DFT results

compound & space group & system & experimental value & method & remark & result \\
\hline
SrNi2Ga2 & Cmme & Pd substituting for Ni (5-fold site), 1 in 12 & - & HSE06 & - & average DOS within approximately ±0.4 eV of the Fermi level 0.430 states/eV per atom \\
CaLaPt4 & F-43m & point defect Au_Pt, 1 of 16 replaced & - & r2SCAN+rVV10 & - & average DOS within approximately ±0.4 eV of the Fermi level 0.521 states/eV per atom \\
PtPdGe4 & R-3m & neutral point defect Vac_Ge (next to 1 Pd and 3 Pt), simulation box of 24 atoms & - & r²SCAN & - & average DOS within approximately ±0.4 eV of the Fermi level 0.365 states/eV per atom \\
VMo4GeSi2 & C2/c & - & - & r²SCAN & - & average DOS within approximately ±0.4 eV of the Fermi level 0.551 states/eV per atom \\
FeIr3 & Pm-3m & Pb substituting for Fe, 1 in 8 & - & SCAN+rVV10 & - & average DOS within approximately ±0.4 eV of the Fermi level 0.892 states/eV per atom; spin polarization ratio near the Fermi energy 27.38 %; total magnetization of the cell 24.05 μB; largest on-site spin moment 3.231 μB \\
Ru5Rh7 & P2/m & neutral point defect He_i, simulation box of 24 atoms & - & HISS & - & average DOS within approximately ±0.4 eV of the Fermi level 0.669 states/eV per atom \\
CrNi3S4 & P-43m & - & - & PBEsol & - & average DOS within approximately ±0.4 eV of the Fermi level 0.793 states/eV per atom; spin polarization ratio near the Fermi energy -4.68 %; largest on-site spin moment 0.119 μB \\
Au3Cu5Sn8 & P-3m1 & - & - & r2SCAN+SOC & - & average DOS within approximately ±0.4 eV of the Fermi level 0.322 states/eV per atom \\
Hf3Ta2NbC6 & P-3m1 & neutral point defect Vac_Hf (site 1 of 2), simulation box of 36 atoms & - & HSE06 & - & average DOS within approximately ±0.4 eV of the Fermi level 0.191 states/eV per atom \\
CaRu6P4 & P-6m2 & point defect S_P (9-fold site), 1 of 12 replaced & - & r2SCAN+rVV10 & - & average DOS within approximately ±0.4 eV of the Fermi level 0.493 states/eV per atom \\
Nb3CAs & Cmcm & - & - & r²SCAN & - & average DOS within approximately ±0.4 eV of the Fermi level 0.529 states/eV per atom \\
Mo2Re2S7Se & Pm & neutral point defect Se_i, simulation box of 24 atoms & - & r2SCAN+D3(BJ) & doubtful: the cells may differ in a second way, such as a distortion that only some of them made, so their differences needn't come from the stated change & average DOS within approximately ±0.4 eV of the Fermi level 0.329 states/eV per atom \\
LiBa5Nb4O15 & R-3m & point defect S_O (site 1 of 3), 1 of 15 replaced & - & vdW-DF3-opt2 & - & average DOS within approximately ±0.4 eV of the Fermi level 0.151 states/eV per atom \\
FeAl5 & I4/mcm & neutral Al-on-Fe antisite, 24-atom cell & - & HISS & - & average DOS within approximately ±0.4 eV of the Fermi level 0.241 states/eV per atom \\
NiAs-type SnCu & P63/mmc & - & - & HSE06 & - & average DOS within approximately ±0.4 eV of the Fermi level 0.286 states/eV per atom \\
delta′-Ti2N & - & substitutional vanadium impurity at the Ti site, 25% V substitution & - & LDA & - & average DOS within approximately ±0.4 eV of the Fermi level 0.577 states/eV per atom \\
Rh3Ga2Al2 & R-3m & point defect Zn_Al, 1 of 8 replaced & - & r²SCAN & - & average DOS within approximately ±0.4 eV of the Fermi level 0.406 states/eV per atom \\
infinite-layer SrCuO2 & - & point defect Er_Sr, 1 of 8 replaced & - & r²SCAN & - & average DOS within approximately ±0.4 eV of the Fermi level 0.156 states/eV per atom; spin polarization ratio near the Fermi energy -1.47 %; total magnetization of the cell 2.991 μB; largest on-site spin moment 2.941 μB \\
alpha-TiAu & - & point defect Hf_Au, 1 of 16 replaced & - & PBEsol & - & average DOS within approximately ±0.4 eV of the Fermi level 0.729 states/eV per atom \\
MoIr3 & P63/mmc & Be substituting for Ir, 1 in 18 & - & r²SCAN & - & average DOS within approximately ±0.4 eV of the Fermi level 0.605 states/eV per atom \\
Nb2CSb & R-3m & neutral point defect Vac_Nb, simulation box of 28 atoms & - & HSE06 & - & average DOS within approximately ±0.4 eV of the Fermi level 0.439 states/eV per atom \\
Hf2TaS4Se2 & P-3m1 & point defect Te_S (site 1 of 2), 6.25% Te substitution & - & rVV10 & doubtful: the k-mesh, or the interpolation on it, may be too coarse & average DOS within approximately ±0.4 eV of the Fermi level 0.284 states/eV per atom \\
Ti3MnFe2 & P4/mmm & point defect Ni_Mn, 1 of 4 replaced & - & PBEsol & - & average DOS within approximately ±0.4 eV of the Fermi level 0.559 states/eV per atom; total magnetization of the cell 0.000 μB; largest on-site spin moment 0.000 μB \\
CoPt & R3m & - & CoPt (P4/mmm): ordered moment 1.7 μB (powder, for Co, neutron diffraction) & PBEsol & - & average DOS within approximately ±0.4 eV of the Fermi level 1.148 states/eV per atom; spin polarization ratio near the Fermi energy -47.69 %; largest on-site spin moment 1.931 μB \\